Simulation summary

C6H8B2O4 (P-1, No. 2) | HSE06+D3(BJ) (remark: doubtful) | hole mass (harmonic mean over directions) 1.515 m_e
MnNiZn6 (I4/mmm) | PET-OMat-S (machine-learned potential) (remark: doubtful) | volume 13.1 Å³ per atom
PbZrO3 (R-3, No. 148) | GW (G0W0@r²SCAN) | calculated band gap 4.26 eV
KHCl2 (R-3m, No. 166) | HISS | bulk modulus 12 GPa
ordered SnSe0.25S0.75 (P-1, No. 2) | r²SCAN+rVV10 | density 5.409 g/cm³ | mean distance to the nearest neighbour 2.650 Å | lattice constant a 7.258 Å | lattice constant b 7.259 Å | lattice constant c 8.616 Å
Ag5Cu2Au (P1, No. 1) | MACE-MPA-0 (machine-learned potential) | transverse speed of sound in a polycrystal 1.573 km/s | elastic Debye temperature 206.9 K
Nb17O47 (P2/m) | r2SCAN meta-GGA | calculated band gap 0.00 eV
LaOs2In2B (P4/mmm) | PET-OMat-S (machine-learned potential) | volume 19.1 Å³ per atom
Y2Ag4In3 (P-3m1, No. 164) | PET-OMat-S (machine-learned potential) | energy of formation -0.30 eV per atom
La10Ag8ZnAu (I4/mmm, No. 139) | AM05 | calculated band gap 0.00 eV
MgHf3Pt2 (P4/mmm) | optB88-vdW (remark: without LO-TO splitting) | top optical phonon 289 cm⁻¹
Mo3Te4 (R-3), -0.8% biaxial strain in the (11-20) plane | r2SCAN meta-GGA | volume 26.2 Å³ per atom [experiment: unstrained Mo3Te4 (R-3): volume = 24.94 Å³/atom (293 K, diffraction)]
Mo4IrRhCu2 (P4/mmm, No. 123) | DFT-LDA | density of states within about 0.2 eV of the Fermi level 1.149 states/eV per atom
LaZrN2 (R-3m, No. 166), +0.75% (0001) biaxial strain | r2SCAN meta-GGA | density of states within about 0.2 eV of the Fermi level 0.265 states/eV per atom | mean Fermi velocity 7.489 10⁵ m/s | energy relative to the unstrained cell 1.497 meV/atom | mean in-plane stress, positive in tension 2.329 GPa
Ba2HfSe4 (P2_1/m, No. 11), applied [100]–[010] shear of +3.38% | GLLB-SC | calculated band gap 4.00 eV
Li10Zn4O9 (P4_2/nmc, No. 137), +0.5% (001) biaxial strain | DFT (PBEsol) | mean electron mass 0.50 electron masses